First-principles data

formula; symmetry; case; theory; result; lab value
A15 Nb₃Au; -; -; DFT (PBEsol); volume 17 Å³/atom; volume = 17.73 Å³/atom (diffraction)
MgZnO₂(112̄0) slab; No. 156; 4.9 Å thick film; DFT (PBE); ionization energy 5.4 eV; -